DFT results

ThSi (Pnma), (010) surface | r2SCAN | surface energy: 1.17 J/m2
Tb2MnIr3 (P63/mmc), neutral Mn vacancy, Mn-rich | r2SCAN | defect formation energy: 2.43 eV
Ta₂V₃Si (P6₃/mmc) | PBEsol | net moment: 0.00 μB/atom
PrMg₂Ni₇Al₂ (R3̄m) | r2SCAN | density: 6.40 g/cm³ | energy above competing phases: 77 meV/atom | states at Fermi level: 0.68 per eV per atom
HfRh (Pm-3m) | PBEsol | energy of formation: -0.82 eV/atom; vs measured: formation enthalpy -191.6 kJ/mol, or -0.9929 eV/atom (experimental value quoted from Topor and Kleppa)
MnCo3 (Pm-3m), (111) surface | r2SCAN | adsorption energy of O by r2SCAN: -0.716 eV
CrTaO₄ (I4₁md) | HSE06 | theoretical least direct gap: 3.78 eV; vs measured: CrTaO4 (alloy, P42/mnm): band gap 2.82 eV (UV-vis diffuse reflectance)
GaAsO₄ (Cmmm) | r2SCAN | theoretical least direct gap: 1.58 eV